DFT results

| crystal | space group | case | functional | remark | result | expt. |
|---|---|---|---|---|---|---|
| AgAl | R-3m | (10-10) surface, 6.7 Å film | EAM (force field) | - | specific surface energy 1.10 J/m^2 | - |
| (010) W3Ge2Si4 surface | Fmm2 | 13.9 Å film | DFT (PBE) | - | nearest-neighbor distance averaged over all atoms 2.570 Å; vertical distance between the film's topmost and bottommost nuclei 12.05 Å; minimum interatomic distance 2.488 Å | - |
| 1T-platinum diselenide | P-3m1 | sheet, 2 layers | PBE+D3(BJ) | - | cleavage energy Ecl 0.72 J/m^2 | - |
| MgTe | F-43m | (110) surface, 11.5 Å film | HSE06@PBE | - | calculated lowest direct bandgap 3.206 eV | bulk MgTe (F-43m): band gap 3.5 eV (quoted in the Experimental column of Table 1) |
| ordered Al0.75In0.25 | I4/mmm | neutral carbon interstitial defect, 36-atom cell, In-rich | DFT (PBE) | doubtful: it includes the strain energy of another functional's geometry | defect formation enthalpy ΔHf 0.99 eV | - |
| monoclinic ZrO2 | P21/c | (001) surface, 5.2 Å film | DFT (PBE) | - | valence band maximum below the vacuum level 7.08 eV | - |
| TiTaSiGe | Pmm2 | - | PET-OMAD-S (machine-learned potential) | - | bulk modulus K 157 GPa | - |
| RuCoNiAl | F-43m | neutral Al vacancy, 32-atom cell, from the pure elements | MS2 | doubtful: it includes the strain energy of another functional's geometry | defect formation enthalpy ΔHf 3.61 eV | - |
| (100) ordered Ge0.25Si0.75 surface | Pmn21 | 5.9 Å film, hydrogen-capped | HSE06@PBE | - | calculated Eg 2.85 eV | - |
| ZrTi4N5 | I4/m | (001) surface, 4.3 Å film | DFT (PBEsol) | - | workfunction 2.55 eV | - |
| (100) CuBiOTe surface | P4/nmm | 10.0 Å film | DFT (PBEsol) | - | workfunction 3.88 eV | - |
| Si2SnGe | P-4m2 | - | DFT (PBEsol) | - | bulk modulus K 70 GPa | - |
| HfTiSe2Te2 | Pm | sheet, 1 layer | r2SCAN+D3(BJ) | doubtful | workfunction 4.97 eV | - |
| Cd3Al2SnO8 | Cm | - | MACE-MPA-0 (machine-learned potential) | - | mean atomic volume 12.7 Å³ per atom | - |
| (100) TiCoSi surface | Pnma | 12.2 Å film | DFT (PBE) | - | density of states N(E) averaged over approximately EF ± 0.2 eV 0.951 states/eV per atom | - |
| MoFePt2 | P4/mmm | - | EAM (force field) | - | C44 69.96 GPa; Voigt-Reuss-Hill Poisson ratio ν_VRH 0.388; isotropic aggregate VP 4.104 km/s; shear sound speed (polycrystalline) 1.756 km/s; Debye temperature from elastic constants 243.5 K | - |